monoclinic Pb3O2(SO4) (space group P21/m)
functional: r2SCAN+rVV10
density: 7.55 g/cm^3
energy relative to competing phases: 23 meV/atom
cohesion energy: 4.43 eV atom⁻¹
experimental value: density = 7.6 g/cm³ (β, monoclinic)

monoclinic potassium silver selenide KAg3Se2 (space group C2/m)
functional: HSE
calculated electronic band gap: 0.74 eV
experimental value: optical gap = 1.0 eV (roughly, an indirect gap, at an unstated temperature, by UV–vis spectroscopy)